At the PBEsol+D3(BJ) level, AlGaIn2N4 in P-42m (-1% (001) biaxial strain) shows a calculated minimum direct energy gap of 0.769 eV.
According to DFT-PBEsol, BO4Ta in F-43m has a calculated minimum direct energy gap of 4.998 eV.
According to DFT-HSE06, BGaIn2P4 in Pmm2 (same cell size and shape as In2GaBAs4) has a calculated minimum direct energy gap of 0.987 eV.
According to DFT-HSE06, NaCuF2 in P63/mmc has a calculated minimum direct energy gap of 2.339 eV.
According to WC, I2KTl in R3m (uniaxial strain ε = +1.5% along [11-20]) has a calculated minimum direct energy gap of 2.827 eV.
At the PBE0 level, AuF6Nb in Fm-3m shows a calculated minimum direct energy gap of 5.008 eV.
When unstrained GaN (hexagonal, P63mc) is measured, the band gap is 3.5 eV (0 K). At the AM05 level, rock-salt gallium nitride in Fm-3m (uniaxial strain ε = +2% along [001]) shows a calculated minimum direct energy gap of 2.579 eV.
At the CAM-B3LYP level, CsFH in C2/m (uniaxial strain ε = +1.5% along [100]) shows a calculated minimum direct energy gap of 10.40 eV.
When AlGa2N3 (alloy, P63mc) is measured, the band gap is 4.09 eV (film, photoluminescence peak). At the DFT-r2SCAN level, AlGa2N3 in P3m1 (uniaxial strain ε = +1% along [0001]) shows a calculated minimum direct energy gap of 2.697 eV.
According to DD-RSH-CAM, HfSnPtSe6 in Cm has a calculated minimum direct energy gap of 1.675 eV.
At the AM05 level, LiNiSiY in F-43m shows a calculated minimum direct energy gap of 1.093 eV.
At the HSEsol level, B3NP2 in P3m1 shows a calculated minimum direct energy gap of 1.932 eV.
According to DFT-HSE06, BaMgB2O5 in C2 (+1% biaxial strain in the (100) plane) has a calculated minimum direct energy gap of 6.409 eV, a strain energy of 0.892 meV atom⁻¹ and an average in-plane normal stress (+ tensile, − compressive) of 1.065 GPa.
At the DFT-PBEsol level, AlGaN2 in R3m (+1.6% (0001) biaxial strain) shows a calculated minimum direct energy gap of 2.397 eV.
At the DFT-PBEsol level, TiSi3C4 in Amm2 (-1% biaxial strain in the (001) plane) shows a calculated minimum direct energy gap of 1.563 eV.
According to DFT-PBEsol, Be2HgSe4Zn in Cm (strained +1.8% in shear between [100] and [010]) has a calculated minimum direct energy gap of 1.062 eV.
At the DFT-HSE06 level, AgGaMg2Te4 in I-42m (uniaxial strain ε = +4.5% along [001]) shows a calculated minimum direct energy gap of 2.060 eV, a strain energy of 5.638 meV atom⁻¹ and a uniaxial stress (tension positive) of 1.319 GPa.
According to r2SCANh, AcO6ScTe in P312 (+2% uniaxial deformation along [0001], cell otherwise fixed) has a calculated minimum direct energy gap of 4.606 eV, a strain energy of 2.894 meV atom⁻¹ and a uniaxial stress (tension positive) of 3.147 GPa.
As measured, MgO3Zn2 (alloy, P63mc) has a band gap of 3.99 eV (film, optical transmission). At the N12 level, MgO3Zn2 in Immm shows a calculated minimum direct energy gap of 2.876 eV.
According to DFT (LDA), GeO4Sn in P2/c has a calculated minimum direct energy gap of 1.641 eV.
At the DFT-HSE06 level, BrIK2 in R-3m shows a calculated minimum direct energy gap of 4.796 eV.
At the mBEEF level, As4OS3 in P1 (-1.5% (001) biaxial strain) shows a calculated minimum direct energy gap of 1.068 eV.
At the SCAN+rVV10 level, MgNa2Te4Zr in P2/m shows a calculated minimum direct energy gap of 0.389 eV.
According to AM05, Ga4PAsSb2 in Pmm2 (remark: doubtful: the gap is so narrow that the bands may be crossed or inverted) has a calculated minimum direct energy gap of 0.025 eV.